DFT results

According to PBEsol, Ca4AsSeSCl in I-4m2 has a bulk modulus of 48 GPa.

At the PBEsol level, Ti4Ni3PtGe4 in P-43m shows a bulk modulus of 161 GPa.

According to PET-OMAD-S (machine-learned potential), La7YSe12 in C2 has a bulk modulus of 33 GPa.

At the EAM (force field) level, Ag3CuAl2 in P3m1 shows a bulk modulus of 102 GPa.

According to PET-OMAD-S (machine-learned potential), In2Al2AsBi3 in P3m1 has a bulk modulus of 42 GPa.

According to PET-OMat-S+D3(BJ) (machine-learned potential), Al5P4As in Imm2 has a bulk modulus of 85 GPa.

At the PBEsol level, AuAl6Si2 in P-62m shows a bulk modulus of 95 GPa.

At the MACE-MPA-0 (machine-learned potential) level, Ta4GeP3 in C2 shows a bulk modulus of 184 GPa.

At the PBEsol level, GaAl3P3As in Pmm2 shows a bulk modulus of 82 GPa.

At the LDA level, Cs2AsF5 in I4mm shows a bulk modulus of 22 GPa.

Measurements on BiB3O6 (C2) find a bulk modulus of 38 GPa (high-pressure powder XRD). At the r2SCAN level, BIBO (BiB3O6) shows a bulk modulus of 51 GPa.

At the PET-OMAD-S (machine-learned potential) level, PtPd2 in I4/mmm shows a bulk modulus of 225 GPa.

At the PBEsol level, In2Ga3P4As in Imm2 shows a bulk modulus of 73 GPa.

According to PET-OMat-S (machine-learned potential), Cd2HgZnS4 in Pmm2 has a bulk modulus of 55 GPa.

According to PET-MAD-S 1.6 (machine-learned potential), Sc2Pd2ZnAu in Amm2 has a bulk modulus of 105 GPa.

At the r2SCAN level, MnIn12 in Im-3 shows a bulk modulus of 43 GPa.